DFT results

Within r2SCAN, ordered In0.75Ga0.25As (space group P-4m2, No. 115) ((110)-plane biaxial strain: -0.75%) is found to have a lattice constant a of 4.238 Å, a lattice constant c of 11.94 Å, a density of 5.530 g/cm³, a mean distance to the nearest neighbour of 2.576 Å, a shortest distance from As to its first shell of neighbours of 2.499 Å and a longest distance from As to its first shell of neighbours of 2.628 Å.

Within r²SCAN+rVV10, VMn2Cd (space group Cmmm) (remark: doubtful) is found to have a net magnetic moment of 1.23 μB per atom.

In2Ga3As3Bi2 (space group R3m, No. 160) was studied in TPSS, where its theoretical band gap equals 0.00 eV.

TiN (space group P-6m2, No. 187) was studied in r²SCAN+SOC, where its net magnetic moment equals 0.36 μB per atom.

LiBa4B3N6 (space group Im-3m, No. 229) was studied in HSE06, where its theoretical smallest direct gap equals 3.729 eV.

Within AM05, YCuIn (space group P6_3/mmc, No. 194) is found to have a density of states within about 0.2 eV of the Fermi level of 0.643 states/eV per atom.

Within PBEsol, Sr3CaAu (space group Pm-3m) (remark: without LO-TO splitting) is found to have a highest zone-center phonon frequency of 149 cm⁻¹.

Rb3AsO4 (space group P6_3, No. 173) was studied in r2SCAN, where its lowest optical phonon at the zone centre (negative if imaginary) equals 38.35 cm⁻¹, its mean electronic relative permittivity equals 2.131, its long-wavelength refractive index (mean over directions) equals 1.460 and its birefringence (extraordinary less ordinary index) equals 0.012.

V2Tl (space group I4/mmm, No. 139) (cell parameters taken from Nb2Tl) was studied in MS1, where its density of states within about 0.2 eV of the Fermi level equals 0.885 states/eV per atom and its mean Fermi velocity equals 3.059 10⁵ m/s.

Within r2SCAN, ZnTe (space group F-43m) (+1% uniaxial strain along [111]) is found to have an energy relative to the unstrained cell of 0.735 meV/atom and a uniaxial stress, positive in tension of 0.823 GPa.

Within HSE06, YScPdAg (space group Amm2, No. 38) is found to have a density of states within about 0.2 eV of the Fermi level of 0.547 states/eV per atom and a mean Fermi velocity of 4.605 10⁵ m/s.

Within r2SCAN, Ag2CO3 (space group P21/m) (+1.5% biaxial strain in the (010) plane) is found to have a theoretical band gap of 0.86 eV. In experiments on unstrained Ag2CO3 (monoclinic, P21/m), the band gap is 2.36 eV (powder, UV-vis diffuse reflectance).